Simulation summary

Li5BrI4 (space group I4/mmm) / r²SCAN / average volume per atom: 26.1 Å³/atom
Nb<sub>2</sub>PdSi<sub>2</sub> (space group Immm), under uniaxial strain of -1.5% in the [100] direction / PET-OMat-S (machine-learned potential) (remark: without LO-TO splitting) / ω<sub>max</sub>(Γ): 482 cm⁻¹
ZnGePAs (space group R3m) / r²SCAN / average volume per atom: 21.4 Å³/atom
NaOsF6 (space group R-3) / r²SCAN+SOC / highest spin moment of any atom: 2.214 μ_B / magnitude of the largest atomic orbital magnetic moment: 0.096 μ_B
CaMgAu<sub>2</sub>In<sub>2</sub> (space group P-3m1) / PBEsol / density of states within about 0.2 eV of the Fermi energy: 0.399 states/eV per atom / shear modulus (VRH average): 19.05 GPa / Hill Young's modulus E<sub>H</sub>: 51.58 GPa / c<sub>11</sub>: 130.8 GPa / c<sub>12</sub>: 91.79 GPa / c<sub>13</sub>: 38.92 GPa
LaMo<sub>2</sub>Si<sub>2</sub>C (space group P4/mmm), under uniaxial strain of +0.8% in the [110] direction / PBEsol+DMFT / highest long-lived on-site d-electron moment in the paramagnetic (PM) phase: 0.117 μ_B / maximum short-time (τ = 0) d-shell moment: 1.724 μ_B / quasi-particle mass in units of the bare band mass: 1.111
Li3CeBi2 (space group P-3m1), +0.75% biaxial strain in the (10-10) plane / PET-OMat-S (machine-learned potential) / average volume per atom: 24.5 Å³/atom [expt.: unstrained Li3CeBi2 (P-3m1): volume = 23.63 Å³/atom (200 K, diffraction)]
SrCaAg<sub>2</sub>Cu<sub>2</sub>Si<sub>4</sub> (space group C222) / r²SCAN / frequency of the lowest Γ-point optical mode (negative values denote imaginary frequencies): 76.87 cm⁻¹
Sr<sub>4</sub>ZnAu (space group P4/mmm) / HSE06 / density of states within about 0.2 eV of the Fermi energy: 1.194 states/eV per atom
RhCuAl2 (space group P4/mmm) / LDA / v<sub>t</sub> (polycrystal): 3.217 km/s / Debye temperature from elastic constants: 458.6 K
Ag<sub>2</sub>SiS<sub>3</sub> (space group Cc), under uniaxial strain of -1% in the [010] direction / r²SCAN / frequency of the lowest Γ-point optical mode (negative values denote imaginary frequencies): 23.85 cm⁻¹ / mean electronic dielectric constant ε<sub>∞</sub>: 6.247 / polarization-averaged long-wavelength refractive index: 2.499
Sr<sub>2</sub>CoZnO<sub>2</sub>Se<sub>2</sub> (space group P3m1), under uniaxial strain of -1.5% in the [11-20] direction / CHGNet 0.3.0+D3(BJ) (machine-learned potential) (remark: not the ground state) / average volume per atom: 20.0 Å³/atom
LaNiZn4 (space group P-6m2) / OFR2 / formation energy from the elements: -0.35 eV per atom
Mg<sub>4</sub>NbVAs<sub>6</sub> (space group Cm) / PBEsol (remark: doubtful: it relaxed to a cell whose proportions differ from the given one's by over 8%) / average volume per atom: 22.6 Å³/atom
NbSe2Cl2 (space group C2/m) / HSE06+D3 / calculated energy gap: 1.72 eV
SrIn<sub>2</sub>S<sub>2</sub>Se<sub>2</sub> (space group Cccm) / SG4 / average volume per atom: 26.8 Å³/atom